Computed values

ordered In$_{0.5}$Al$_{0.5}$P (R-3m, No. 166) by MACE-MPA-0 (machine-learned potential) -> average volume per atom 18.6 Å3/atom
CoCuTe$_{4}$ (P2$_{1}$/c, No. 14) by PET-OMAD-S (machine-learned potential) -> average volume per atom 21.6 Å3/atom
PtNiSi$_{2}$ (Pmc2$_{1}$, No. 26) by DFT-PBE -> average volume per atom 13.8 Å3/atom
wurtz-stannite Li$_{2}$CdSnS$_{4}$, +3% biaxial strain in the (010) plane by DFT-PBE -> average volume per atom 24.2 Å3/atom; vs measured: unstrained Li2CdSnS4 (Pmn21): volume 22.48 Å³/atom (296 K, diffraction)